1. NaPb [P4/mmm]: PBEsol E_form -0.15 eV/atom [experiment: NaPb (I41/acd): formation enthalpy = -45.9 kJ/mol, or -0.238 eV/atom (298 K)]
2. CuPt-type GaAs₀.₅Sb₀.₅(11-20) surface, 6.4 Å thin film: PBE ionization potential 4.80 eV
3. ordered Mo₀.₅W₀.₅S₂ [P-6m2], neutral S vacancy defect (next to 3 Mo), (0001)-oriented, in-plane biaxial strain of +1.6%, supercell size 24 atoms: rev-vdW-DF2 mean outward relaxation of the nearest neighbours around the defect -0.020 Å, largest displacement magnitude among host-lattice atoms 0.043 Å
4. WRuN₂ [P3m1]: rVV10 density of electronic states g(E) within roughly 0.4 eV on either side of the Fermi level 0.533 states/eV per atom
5. W2ZrMoTe8 [Pm]: r2SCAN+D3(BJ)+SOC (remark: doubtful: it includes the strain energy of another functional's geometry) E_form -0.27 eV/atom
6. ordered W₀.₅Mo₀.₅SeTe [P3m1], neutral Te antisite on the Se site (next to 3 Mo), 24-atom supercell, referenced to the pure elements: PBE (remark: doubtful: it includes the strain energy of another functional's geometry) defect formation enthalpy ΔH_f 0.90 eV
7. Si2AsP [Cm]: PBE+D4 (remark: doubtful) electron effective mass 0.37 mₑ
8. Co₃Ru(0001) surface [P6₃/mmc], 4.0 Å thin film: PBEsol WF 5.12 eV
9. ordered InSe₀.₅S₀.₅ [P-3m1], free-standing 2D crystal, 2 monolayers: PBE+D3(BJ) energy of cleavage 0.29 J m⁻²
10. ordered Mg₀.₂₅Zn₀.₇₅O(010) surface [Amm2], 11.9 Å thin film: PBEsol+D3(BJ) (remark: doubtful: the gap is so narrow that the bands may be crossed or inverted) calculated lowest direct bandgap 0.091 eV [experiment: Mg0.25Zn0.75O (alloy, wurtzite, P63mc): band gap = 3.8 eV (film, 300 K, optical absorption)]
11. ordered In₀.₅Ga₀.₅P₀.₅Sb₀.₅(11-20) surface [P3m1], 4.2 Å thin film: SevenNet-0 (machine-learned potential) surface energy per unit area 0.24 J m⁻²
12. hcp Au: PBEsol density of electronic states g(E) within roughly 0.2 eV on either side of the Fermi level 0.301 states/eV per atom, mean Fermi velocity ⟨v_F⟩ 12.87 10⁵ m/s